First-principles data

V7W5 (Cmmm), on the lattice of Ta7W5; DFT-r2SCAN; computed band gap 0.00 eV
Sr4N2FBr (R-3m); DFT-r2SCAN; computed smallest direct gap 2.199 eV
C6H8N2O4 (P21/c); M06-SX; computed band gap 4.74 eV
YbHg2P2 (P-3m1); DFT-r2SCAN; formation energy -0.43 eV per atom
CeSF (P63/mmc); DFT-PBEsol; volume 17.9 Å³ per atom; vs expt.: CeSF (P4/nmm): volume 18.45 Å³/atom (diffraction)
MoSe2 (Pa-3); DFT-HSE06; computed band gap 0.00 eV; vs expt.: MoSe2 (2H, P63/mmc): band gap 1.1 eV (indirect)
BePbN2 (I-42d); DFT (LDA); volume 11.5 Å³ per atom
YNi2B2 (Fddd); DFT-r2SCAN; volume 12.2 Å³ per atom
SrSnTeO6 (P312); DFT-PBEsol; lowest optical phonon at the zone centre (negative if imaginary) 125.6 cm⁻¹; mean electronic relative permittivity 3.485; long-wavelength refractive index (mean over directions) 1.867; birefringence (extraordinary less ordinary index) -0.178
trirutile-type MgBi2O6; TM; formation energy -1.40 eV per atom
YNi2Sb (P63/mmc); DFT-r2SCAN; density 7.790 g/cm³; mean distance to the nearest neighbour 2.647 Å; lattice constant a 4.269 Å; lattice constant c 8.859 Å; mean distance from the Ni site to its 11 nearest neighbours 2.804 Å
ordered In0.75Ga0.25Te, 2D sheet, ε = +1.5% along the shortest lattice translation, zero transverse strain; HSE06@PBE; electron affinity 3.90 eV